Computed values

Q: What does DFT (PBEsol) give for hexagonal B4Rh5 in P6_3/mmc (under 10 GPa pressure)?
A: The calculated band gap is 0.00 eV.

Q: What does r2SCAN meta-GGA give for rhombohedral Bi in R-3m?
A: The volume is 36.7 Å³ per atom.
As measured, it has a volume of 35.07 Å³/atom (78 K, diffraction).

Task: estimate the DFT-LDA result for zinc-blende GaN in F-43m (+2.25% [001] uniaxial strain, lateral dimensions fixed).
Answer: mean electronic relative permittivity 6.333 and long-wavelength refractive index (mean over directions) 2.517
In the lab, unstrained GaN (zinc blende, F-43m) shows an electronic permittivity of 5.35 (single crystal, 300 K). In the lab, unstrained GaN (zincblende, F-43m) shows a refractive index of 2.5 (at 413 nm).

Task: estimate the DFT-LDA result for ReNiP in Pnma.
Answer: formation energy -0.35 eV per atom

Task: estimate the DFT (PBE) result for orthorhombic N2NbV in Pmma (+0.5% biaxial strain parallel to (010)).
Answer: longest distance from N to its first shell of neighbours 2.167 Å and strain normal to the (010) plane -0.289 %

Q: What does PET-MAD-S 1.6 (machine-learned potential) give for trigonal C2SiTi in P3m1 (+0.5% uniaxial strain parallel to [0001])?
A: The volume is 11.7 Å³ per atom.

Q: What does rev-vdW-DF2 give for trigonal C4Ge3Sn in P3m1?
A: The volume is 16.7 Å³ per atom.

Task: estimate the HSE06 hybrid DFT result for cubic CsSnBr3 in Pm-3m (+2.4% biaxial strain in the (001) plane).
Answer: calculated smallest direct gap 1.213 eV

Task: estimate the BLYP result for rhombohedral PbSSeZn in R3m.
Answer: hole mass (harmonic mean over directions) 1.370 m_e

Q: What does r2SCAN meta-GGA give for orthorhombic F7KMnTi in Cmcm?
A: The net magnetic moment is 0.50 μB per atom.

Q: What does DFT (PBEsol) give for tetragonal AsLiN4NaP in I-4?
A: The elastic constant C33 is 129.2 GPa and the elastic constant C44 is 99.79 GPa.

Task: estimate the r2SCAN meta-GGA result for orthorhombic FeMgO4Pb2 in Pmmm.
Answer: net magnetic moment 0.44 μB per atom